Calculated properties

r2SCAN meta-GGA predicts that LaCoNiAs2 in #119 (no spin) has a cell volume per atom of 17.5 Å^3/atom.
HSEsol gives InAl3Sb4 in P-43m a cell volume per atom of 29.9 Å^3/atom.
r2SCAN+rVV10 gives Sb4TeS2 in #166 a cell volume per atom of 28.1 Å^3/atom.
r2SCAN meta-GGA gives Co4Al3Ge in #47 a cell volume per atom of 11.5 Å^3/atom.
rev-vdW-DF2 gives wurtzite-derived Zn2PN3 a cell volume per atom of 10.6 Å^3/atom.
r2SCANh gives Zr6Nb2O17 in #5 a cell volume per atom of 10.7 Å^3/atom.
r2SCAN meta-GGA gives Sc12Co6Sn in #204 a cell volume per atom of 19.1 Å^3/atom.
r2SCAN meta-GGA predicts that Y2Zn3 in #71 has a cell volume per atom of 21.1 Å^3/atom.
r2SCAN meta-GGA gives PbGa3O6 in #148 a cell volume per atom of 11.9 Å^3/atom.
HSE06 hybrid DFT predicts that ordered Mg0.75Zn0.25O in #221 has a cell volume per atom of 9.4 Å^3/atom.
r2SCAN meta-GGA gives Pr9Ga4 in #87 a cell volume per atom of 29.9 Å^3/atom.
r2SCAN meta-GGA predicts that YAgSi in #189 has a cell volume per atom of 20.0 Å^3/atom.
r2SCAN meta-GGA predicts that Ca5Al5Sn in #187 has a cell volume per atom of 25.2 Å^3/atom.
r2SCAN meta-GGA predicts that Pr3GaSe2 in #12 has a cell volume per atom of 28.2 Å^3/atom.
r2SCAN+rVV10 predicts that Bi3TaO7 in #2 has a cell volume per atom of 15.7 Å^3/atom.
HSE06 hybrid DFT gives Sb2O(SO4)2 in #92 a cell volume per atom of 15.9 Å^3/atom. In the lab, it shows a volume of 14.23 Å³/atom (diffraction).